Computed values

Q: What does HISS+SOC give for InPd<sub>4</sub>Sr (space group F-43m)?
A: The density of electronic states g(E) within roughly 0.2 eV on either side of the Fermi level is 0.320 states/eV per atom.

Task: estimate the DFT-PBEsol result for ordered Mg<sub>1.5</sub>Hg<sub>0.5</sub>IrCu<sub>3</sub> (space group R3m).
Answer: longitudinal wave velocity of the polycrystalline aggregate 4.565 km s⁻¹, transverse sound velocity v<sub>t</sub> of the polycrystalline aggregate 2.285 km s⁻¹ and elastic-constant Debye temperature T<sub>D</sub> 313.2 K

Q: What does DFT-r2SCAN give for RbYS2 (space group R-3m) (on the lattice of CsYS2)?
A: The lowest zone-center optical phonon frequency (negative if imaginary) is 61.08 cm^-1, the ⟨ε<sub>∞</sub>⟩ is 4.282, the directionally averaged long-wavelength refractive index is 2.069 and the linear birefringence (e-ray index minus o-ray index) is -0.187.

Q: What does DFT-HSE06 give for In<sub>4</sub>BAs<sub>2</sub>PSb<sub>2</sub> (space group Cm) (-1.6% biaxial strain in the (001) plane)?
A: The average volume per atom is 26.1 Å³/atom.

Q: What does r²SCAN+SOC give for CuPd<sub>2</sub>Zn (space group Fm-3m) (+0.8% biaxial strain in the (110) plane)?
A: The average volume per atom is 13.6 Å³/atom.

Q: What does DFT-r2SCAN give for Pd<sub>2</sub>InMg<sub>4</sub>Sr (space group Immm)?
A: The ΔE<sub>f</sub> is -0.46 eV/atom.

Task: estimate the PET-OMat-S (machine-learned potential) result for Sc2AlGa (space group Fm-3m).
Answer: bulk modulus B 76 GPa

Task: estimate the DFT (LDA) result for TaO (space group P4/nmm) (+1.2% uniaxial strain along [001]).
Answer: average volume per atom 11.2 Å³/atom
Experiment gives unstrained TaO (Fm-3m) a volume of 10.50 Å³/atom (diffraction).

Q: What does PET-OMAD-S (machine-learned potential) give for Pt<sub>3</sub>Ti<sub>3</sub>Ge<sub>2</sub>C (space group I-4m2)?
A: The average volume per atom is 16.2 Å³/atom.

Q: What does DFT-r2SCAN give for In<sub>2</sub>CoSc<sub>3</sub> (space group P4/mmm) (-2.4% biaxial strain in the (110) plane)?
A: The average volume per atom is 19.5 Å³/atom.

Task: estimate the MACE-MPA-0 (machine-learned potential) result for Sr<sub>2</sub>Ge<sub>3</sub>Al (space group P-6m2).
Answer: bulk modulus B 41 GPa

Q: What does DFT-r2SCAN give for BiFr<sub>4</sub>AsN<sub>4</sub> (space group Fmm2)?
A: The mass density is 5.616 g/cm^3, the average nearest-neighbor distance is 2.384 Å, the lattice parameter along the a axis is 10.15 Å, the unit cell dimension b is 10.28 Å, the unit cell dimension c is 13.97 Å and the average N-site bond length (first coordination sphere) is 1.540 Å.

Q: What does GW (G0W0 from r²SCAN) give for ordered MgSe<sub>0.25</sub>Te<sub>0.75</sub> (space group R3m)?
A: The calculated smallest valence-to-conduction band gap at the same k-point is 3.492 eV.

Q: What does r²SCAN+D3(BJ) give for Pt5Pd (space group Cmmm)?
A: The average volume per atom is 15.0 Å³/atom.

Q: What does PBEsol+DMFT give for VGe<sub>2</sub>I<sub>6</sub> (space group C2/m)?
A: The largest persistent d-electron local moment in the paramagnet is 3.005 Bohr magnetons and the largest unscreened (instantaneous) d-shell local moment is 3.092 Bohr magnetons.

Task: estimate the DFT-PBEsol result for AlB<sub>2</sub>P<sub>2</sub>As (space group Imm2) (at 5 GPa) (remark: without LO-TO splitting).
Answer: highest-frequency Γ mode without LO–TO splitting 715 cm^-1